Simulation summary

Calculations on a (10-1) slab of Zr2NiGe2 (space group C2/m, no. 12) (nonmagnetic calculation) with r²SCAN yield a surface formation energy of 1.92 J/m2.

With r2SCAN+rVV10, we obtain for MgZnTe2 (space group P-4m2, no. 115) a {001} Wulff area fraction of 5.2 %.

Calculations on a (110) slab of Ti3Ge (space group I-4, no. 82) with RPBE yield a RPBE-calculated hydrogen adsorption energy ΔE_H* of -0.95 eV.

With r²SCAN, we obtain for HfZr7O16 (space group P1, no. 1) a bulk modulus B of 208 GPa.

Calculations on C16 Zr2Fe with GGA-PBEsol yield a G of 32 GPa and a Young's modulus E of 89 GPa.

Calculations on HfOS (space group P4/nmm) with DD-RSH-CAM with spin-orbit coupling yield a theoretical Eg^dir − Eg (DD-RSH-CAM) of 0.00 eV.

With r²SCAN, we obtain for Ti4TlAlC2 (space group P-6m2, no. 187) an average volume per atom of 14.6 Å^3/atom.

Calculations on a (10-11) slab of Rh3Sn2 (space group P-3m1, no. 164) with r²SCAN yield a surface formation energy of 1.08 J/m2.

Calculations on Hg7Cd8IrSe8S8 (space group P1, no. 1) with r2SCAN+rVV10 yield a maximum local magnetic moment of 1.24 Bohr magnetons, a spontaneous magnetization of 0.00 T, a magnitude of the spin polarization at the Fermi level of 0.00 % and an energy gain of the FM state over the most stable alternative spin configuration of -31 meV per magnetic atom.

Calculations on Gd2Pt (space group Pnma) with r²SCAN (remark: the magnetic order is undecided) yield a maximum local magnetic moment of 7.18 Bohr magnetons, a spontaneous magnetization of 2.30 T, a magnitude of the spin polarization at the Fermi level of 15 % and an energy gain of the FM state over the most stable alternative spin configuration of 3 meV per magnetic atom.

With HSEsol, we obtain for BaY2PdO5 (space group P4/mbm, no. 127) a formation energy per atom of -2.92 eV/atom.

With GGA-PBEsol, we obtain for a (111) slab of Ti2AuBe2 (space group P4/mbm, no. 127) a surface formation energy of 2.49 J/m2.

With r2SCAN+rVV10, we obtain for a (011) slab of C2HN7O6 (space group P2_1/c, no. 14) a surface formation energy of 0.21 J/m2.

Calculations on a (111) slab of L21 Ru2VGe with r2SCAN+rVV10 yield a surface formation energy of 2.61 J/m2.

Calculations on ScNi3Ga2 (space group P-3m1, no. 164) with r2SCAN, harmonic yield a r2SCAN wavenumber of the lowest Γ-point optical phonon (negative when imaginary) of 98 cm⁻¹, a r2SCAN frequency of the highest-lying Γ phonon before the LO-TO correction of 271 cm⁻¹, a min. cell-doubling phonon freq. (r2SCAN, imaginary as negative) of -78 cm⁻¹, a r2SCAN imaginary soft-mode frequency (most negative value, 0 if none) of -78 cm⁻¹ and a maximum phonon energy ħω_max (r²SCAN) of 290 cm⁻¹.

Calculations on HgGaSbTe (space group Pmn21) with QSGW yield a minimum vertical gap Eg,dir in qsGW of 0.52 eV.

Calculations on ZnMnF6 (space group R-3, no. 148) with r2SCAN+U yield a net spin moment of 0.38 Bohr magnetons per atom. As measured, it has a saturation moment per atom of 0.359 μB (LiSbF6 type, 4.2 K, magnetization vs 1/H).

Calculations on Tl2Hf(BO3)2 (space group R-3m) with r2SCAN+rVV10 yield an average volume per atom of 13.8 Å^3/atom.

Calculations on Cd4SeS3 (space group Pmn2_1, no. 31) with r2SCAN+rVV10, without spin-orbit coupling, at 300 K yield an electron effective mass for density of states calculations of 0.14 m₀ and a valence-band DOS effective mass of 1.66 m₀.

Calculations on a (112) slab of HfTiSb (space group I4/mmm, no. 139) with r²SCAN yield an adsorption energy of the undissociated H2O molecule with the r²SCAN meta-GGA of -0.88 eV.

Calculations on a (010) slab of CaYO2(O2) (space group Cm, no. 8) with r²SCAN yield a VBM depth below vacuum of 4.81 eV.

With r²SCAN, we obtain for ScAlSi (space group Cmcm, no. 63) a G of 73 GPa and a Young's modulus E of 177 GPa.

Calculations on UFeRh2 (space group Fm-3m, no. 225) with r²SCAN yield a theoretical bandgap energy of 0.00 eV.

With r²SCAN, we obtain for interstitial H in Nb3Al2C (space group P4132) a single-atom hydrogen binding energy in the host of -0.36 eV, a V(host + one H atom) − V(host) of 2.2 Å^3 and a net cell magnetic moment change ΔM for one added H atom of 0.00 Bohr magnetons.

With r2SCAN+U, we obtain for a (331) slab of Rb2LiFeF6 (space group Fm-3m, no. 225) (remark: perhaps lowered by a distortion) a surface formation energy of 0.45 J/m2.

With r²SCAN, we obtain for Ca2PbO4 (calcium plumbate) (space group Pbam, no. 55) a G of 59 GPa and a Young's modulus E of 152 GPa.

Calculations on a (31-1) slab of Zn2Sn2SbP3 (space group C2, no. 5) with r²SCAN (remark: may be polar) yield a surface formation energy of 0.73 J/m2.

With r²SCAN, we obtain for a (100) slab of Eu5Pt2 (space group C2/c, no. 15) an adsorption energy of the undissociated CH4 molecule with the r²SCAN meta-GGA of -0.10 eV.

Calculations on MgAl2S4 (magnesium thioaluminate) (space group P-3m1, no. 164) with HSE yield a theoretical bandgap energy of 2.99 eV. When MgAl2S4 (Pnma) is measured, the optical gap is 4.33 eV (at 13 K, by optical absorption, on a single crystal).

Calculations on LiIn3As2S2 (space group P-4m2, no. 115) with r²SCAN yield a formation energy per atom of -0.74 eV/atom.

Calculations on Y4AgTe (space group P2_1/m, no. 11) with HSE yield a theoretical bandgap energy of 0.00 eV.

Calculations on a cobalt interstitial in Bi7Ta3O18 (space group P1, no. 1) with r2SCAN, against HSE06's band edges yield a depth ΔE of the deepest defect level from the closer of Ec and Ev of 1.80 eV.